First-principles data

DFT-PBEsol run on zircon ScVO4, +1% (001) biaxial strain finished: volume = 11.8 A^3/atom [experimental value: unstrained ScVO4 (I41/amd): volume 11.79 Å³/atom (296 K, diffraction)]